DFT results

CaTiO3 (space group Pm-3m), on the lattice of CaZrO3; MS2; calculated band gap 1.89 eV [expt.: unstrained CaTiO3 (Pnma): band gap 3.4 eV (single crystal)]
Li₂SnF₆ (space group #162); PW91; calculated band gap 4.43 eV
Sb₂Se₃ (space group #62); DFT (LDA) (remark: doubtful: the k-points may have missed a band edge, or a crossing of bands); calculated band gap 0.73 eV [expt.: band gap 1.2 eV (orthorhombic, 0 K, approximate)]
TaZn₂ (space group #65); DFT (LDA); calculated band gap 0.00 eV
CuInAsCl (space group #160); RPBE; calculated band gap 0.28 eV
MnPC (space group Pmm2); revTPSS; calculated band gap 0.00 eV
VPtS2Se2 (space group C2/m); DFT (LDA); calculated band gap 0.00 eV
ordered Sc₀.₅In₀.₅N (space group #166), (10-10) biaxial strain, ε_∥ = +2%, ε_⊥ = 0; DFT-PBE; calculated band gap 1.55 eV